alpha-O5TiY2
functional: r²SCAN
compression modulus: 148 GPa

CuInS4Ti (P4122, no. 91)
functional: r²SCAN+rVV10
compression modulus: 90 GPa

W4Si8O27 (P4)
functional: r²SCAN
remark: the magnetic order is undecided
magnetic moment: 0.05 μB per atom

Y3TaO7 (C2221)
functional: r²SCAN
surface oxygen vacancy formation energy: 5.62 eV

CPaSi2V2 (I4/mmm, no. 139)
functional: r²SCAN
compression modulus: 152 GPa

Mo3Se10Te2V3(0001) surface (P31m, no. 157), slab: large
functional: r²SCAN
energy of hydrogen adsorption with the regularized-restored SCAN (r²SCAN) functional: 0.02 eV
ΔE_OOH* (r2SCAN): 4.41 eV
difference in adsorption energy (H minus OOH) at the r2SCAN level: -4.39 eV

Mg7Be15In2Te24 (P1)
functional: HSEsol
calculated band gap: 1.17 eV

LiBe2GaSe4 (I-4)
functional: r²SCAN
atomic volume: 19.7 A^3/atom

B2CdKPt4 (I-42m, no. 121), face: (0 0 1)
functional: r²SCAN
remark: with most of the surface rearranged
proportion of the equilibrium crystal habit covered by {001} faces: 36 %

Ca3MgSe4(310) surface (Pm-3m, no. 221)
functional: r²SCAN+rVV10
surface energy γ: 0.68 J m⁻²

Cu24O32PdSr7 (Cmm2, no. 35)
functional: r²SCAN+U
magnetic moment: 0.00 μB per atom

GaGe2Si15Te2(023) surface (Cmc21, no. 36)
functional: r²SCAN+D4
remark: may be polar
surface energy γ: 1.37 J m⁻²

Be5Na2O6 (P-4m2, no. 115)
functional: r²SCAN
E_f: -2.45 eV/atom

SrCaCo2Si2 (Pmma)
functional: r²SCAN
ρ: 3.93 g/cm³
formation energy ΔE_cp relative to the most competing phases: 29 meV per atom
E_coh: 4.22 eV/atom
total density of states (TDOS) at E_F: 0.48 per eV per atom

Bi3Ca2Gd3O13Te (C2/m, no. 12)
functional: r²SCAN
compression modulus: 45 GPa

Ga15PbSb15Sn (R3m, no. 160)
functional: r²SCAN+rVV10
E_f: -0.17 eV/atom

K2O2 (Cmce)
functional: r²SCAN
atomic volume: 18.8 A^3/atom
lab value: volume = 19.10 Å³/atom (diffraction)

Al2C2Sr (I4/mmm, no. 139)
functional: HSE06
calculated band gap: 1.22 eV

AuNTaTi (R-3m, no. 166)
functional: r²SCAN
ρ: 13.09 g/cm³
formation energy ΔE_cp relative to the most competing phases: 63 meV per atom
E_coh: 6.21 eV/atom
total density of states (TDOS) at E_F: 0.68 per eV per atom

AgNi2O4(11-3) surface (P2/m, no. 10)
functional: r²SCAN
vacuum work function: 6.05 eV

Sc2ZrN3 (I4/mmm), (001) surface
functional: r²SCAN
vacuum work function: 2.13 eV

Cu2SeSiTe2 (Cc, no. 9)
functional: r²SCAN+rVV10
ρ: 5.69 g/cm³
formation energy ΔE_cp relative to the most competing phases: 65 meV per atom
E_coh: 3.59 eV/atom

Ta5FeRu6 (Immm)
functional: r²SCAN
magnetic moment: 0.00 μB per atom

Pm2Zr2O7 (Fd-3m)
functional: r²SCAN
ρ: 6.42 g/cm³
formation energy ΔE_cp relative to the most competing phases: -13 meV per atom